{"compound": "Sr3Sb2O8", "space_group": "R-3m", "method": "r2SCAN", "remark": "doubtful", "orientationally averaged effective hole mass (harmonic average) [mₑ]": 2.546}
{"compound": "SnSi6C7", "space_group": "Imm2", "method": "PBEsol", "orientationally averaged effective hole mass (harmonic average) [mₑ]": 0.623}
{"compound": "CaSnTeO6", "space_group": "P312", "method": "SG4", "orientationally averaged effective hole mass (harmonic average) [mₑ]": 3.572}
{"compound": "33R-SiC", "space_group": "R3m", "system": "+2.4% biaxial strain in the (10-10) plane", "measured": "SiC (6H, P63mc): hole mass = 1 m_e (p-type, Hall measurements)", "method": "PBEsol", "orientationally averaged effective hole mass (harmonic average) [mₑ]": 0.638, "strain-induced change in total energy [meV per atom]": 19.41, "average in-plane stress (tensile positive) [GPa]": 12.12}
{"compound": "AlB3N4", "space_group": "Amm2", "method": "PBEsol", "remark": "doubtful", "orientationally averaged effective hole mass (harmonic average) [mₑ]": 1.508}
{"compound": "C4H20B4I2N2O6", "space_group": "P-1", "system": "at 3 GPa", "method": "r²SCAN+D3(BJ)-ATM+SOC", "remark": "doubtful", "orientationally averaged effective hole mass (harmonic average) [mₑ]": 5.751}
{"compound": "KPH", "space_group": "P1", "system": "-1.5% uniaxial strain along [100]", "method": "HSE06", "remark": "doubtful", "orientationally averaged effective hole mass (harmonic average) [mₑ]": 1.608}
{"compound": "NaCP", "space_group": "Cm", "system": "at 0.5 GPa", "method": "optPBE-vdW", "remark": "doubtful", "orientationally averaged effective hole mass (harmonic average) [mₑ]": 1.700}
{"compound": "SrPbSn2O6", "space_group": "P4/nbm", "method": "PBEsol", "orientationally averaged effective hole mass (harmonic average) [mₑ]": 1.276, "energy per atom referenced to the I-42m atomic arrangement [meV per atom]": 1.408}
{"compound": "GaVO4 (gallium vanadium oxide)", "space_group": "I4_1/amd", "method": "PBEsol", "orientationally averaged effective hole mass (harmonic average) [mₑ]": 1.849, "polycrystalline shear modulus in the Voigt-Reuss-Hill approximation [GPa]": 41.43, "Hill Young's modulus EH [GPa]": 115.7, "median of the energy distribution of optical transitions [eV]": 5.671, "ν_VRH": 0.396}
{"compound": "C10H6Tl2F4N4", "space_group": "C2/m", "system": "at 2 GPa", "method": "N12", "remark": "doubtful", "orientationally averaged effective hole mass (harmonic average) [mₑ]": 2.294}
{"compound": "Ni2SiO4", "space_group": "Fd-3m", "system": "at 5 GPa", "measured": "Ni2SiO4 (Pnma) at ambient pressure: ordered moment = 2.03 μB (for Ni, 2 K, neutron powder diffraction)", "method": "PBEsol", "orientationally averaged effective hole mass (harmonic average) [mₑ]": 1.451, "maximum atom-resolved spin moment [Bohr magnetons]": 1.549}
{"compound": "Tl2PdF3Br", "space_group": "Amm2", "method": "r2SCAN", "remark": "doubtful", "orientationally averaged effective hole mass (harmonic average) [mₑ]": 2.371}
{"compound": "SrGaTaO5 (strontium gallium tantalum oxide)", "space_group": "C2/c", "method": "r2SCAN", "orientationally averaged effective hole mass (harmonic average) [mₑ]": 2.567}
{"compound": "Cd3GeS3Te", "space_group": "Amm2", "method": "GLLB-SC", "orientationally averaged effective hole mass (harmonic average) [mₑ]": 0.707}
{"compound": "Cu3AgCd2Si2Se4Te4", "space_group": "C2", "method": "r2SCAN", "orientationally averaged effective hole mass (harmonic average) [mₑ]": 0.275}
{"compound": "CaTl2Se2O8", "space_group": "R-3m", "method": "LDA", "remark": "doubtful", "orientationally averaged effective hole mass (harmonic average) [mₑ]": 1.970}
{"compound": "TaCoSi (tantalum cobalt silicide)", "space_group": "F-43m", "method": "mBEEF", "orientationally averaged effective hole mass (harmonic average) [mₑ]": 0.633, "total-energy difference E − E_Pnma [meV per atom]": 56.15}
{"compound": "Pb3CdTe4", "space_group": "R-3m", "system": "-2.4% biaxial strain in the (0001) plane", "method": "r2SCAN", "orientationally averaged effective hole mass (harmonic average) [mₑ]": 0.255, "strain-induced change in total energy [meV per atom]": 8.156, "average in-plane stress (tensile positive) [GPa]": -1.677}
{"compound": "AgC4N3", "space_group": "Ima2", "method": "r²SCAN+D3(BJ)", "remark": "doubtful", "orientationally averaged effective hole mass (harmonic average) [mₑ]": 2.084}
{"compound": "Ba2Si3O8", "space_group": "P2_1", "system": "+1.5% biaxial strain in the (001) plane, other dimensions held", "method": "HSE06", "remark": "doubtful", "orientationally averaged effective hole mass (harmonic average) [mₑ]": 5.476}
{"compound": "C14H10Br2", "space_group": "P2_1/c", "method": "r2SCAN", "orientationally averaged effective hole mass (harmonic average) [mₑ]": 5.544}
{"compound": "Ni2VTaO6 (nickel vanadium tantalum oxide)", "space_group": "R3", "method": "HSE12", "orientationally averaged effective hole mass (harmonic average) [mₑ]": 2.721, "maximum atom-resolved spin moment [Bohr magnetons]": 1.756}
{"compound": "trirutile LiNbWO6", "method": "r2SCAN", "orientationally averaged effective hole mass (harmonic average) [mₑ]": 2.393, "median of the energy distribution of optical transitions [eV]": 6.124}
{"compound": "CoTeBr", "space_group": "P2_1/m", "method": "rev-vdW-DF2", "remark": "doubtful", "orientationally averaged effective hole mass (harmonic average) [mₑ]": 1.243}
{"compound": "AgFeBr2I2", "space_group": "C2", "method": "HISS", "orientationally averaged effective hole mass (harmonic average) [mₑ]": 1.516, "maximum atom-resolved spin moment [Bohr magnetons]": 4.023}
{"compound": "CsZn2I5 (cesium zinc iodide)", "space_group": "C2", "method": "TASK", "orientationally averaged effective hole mass (harmonic average) [mₑ]": 1.601}
{"compound": "CuAlBr4", "space_group": "I-4", "method": "r²SCAN-L", "remark": "doubtful", "orientationally averaged effective hole mass (harmonic average) [mₑ]": 3.718}
{"compound": "Ge7Si5", "space_group": "Pm", "method": "SCAN", "orientationally averaged effective hole mass (harmonic average) [mₑ]": 0.141}
{"compound": "C10H12P2O4", "space_group": "P-1", "system": "at 1 GPa", "method": "r²SCAN+D3(BJ)", "orientationally averaged effective hole mass (harmonic average) [mₑ]": 1.823}
{"compound": "PbZnTe2 (lead zinc telluride)", "space_group": "R3m", "system": "-2% biaxial strain in the (0001) plane", "method": "rSCAN", "orientationally averaged effective hole mass (harmonic average) [mₑ]": 0.414}
{"compound": "SrAg2SiS3Se", "space_group": "P1", "method": "TPSS", "orientationally averaged effective hole mass (harmonic average) [mₑ]": 0.396}